According to GGA-PBEsol, HgAlGaS4 (mercury aluminum gallium sulfide) (P2, No. 3) has an average volume per atom of 22.2 Å³ per atom. At the GGA-PBE level, ordered In0.5Ga0.25Al0.25N (Pc, No. 7) shows an average volume per atom of 13.5 Å³ per atom. According to PET-OMat-S (machine-learned potential), Mo6PbSe4S4 (P-1, No. 2) (biaxial ε_∥ = +0.5%, (001) plane) has an average volume per atom of 20.8 Å³ per atom. According to GGA-PBE, ordered NaTa0.5Nb0.5O3 (P4/mmm, No. 123) has an average volume per atom of 12.6 Å³ per atom. In the lab, Li2PdO2 (Immm) shows a volume of 10.41 Å³/atom (diffraction). According to GGA-PBEsol, Li2PdO2 (lithium palladium oxide) (Immm, No. 71) has an average volume per atom of 10.3 Å³ per atom. At the MACE-MPA-0 (machine-learned potential) level, Ti3W2Si3 (titanium tungsten silicide) (P63/mcm, No. 193) shows an average volume per atom of 15.3 Å³ per atom. At the SevenNet-l3i5 (machine-learned potential) level, ordered In0.8Al0.2P0.2Sb0.8 (P4mm, No. 99) (under an applied pressure of 4 GPa) shows an average volume per atom of 24.1 Å³ per atom. At the GFN1-xTB (tight binding) level, AlB3N4 (R3m, No. 160) (under an applied pressure of 3 GPa) shows an average volume per atom of 7.1 Å³ per atom. According to GGA-PBE, intermetallic PdCo3 (Cmmm, No. 65) has an average volume per atom of 12.2 Å³ per atom. At the LDA level, TiMo2Si6 (titanium molybdenum silicide) (C222, No. 21) shows an average volume per atom of 13.2 Å³ per atom. According to PW91, Zn2AsI (P3m1, No. 156) has an average volume per atom of 25.1 Å³ per atom. At the GGA-PBE level, DyMnC4 (Pbam) shows an average volume per atom of 9.2 Å³ per atom.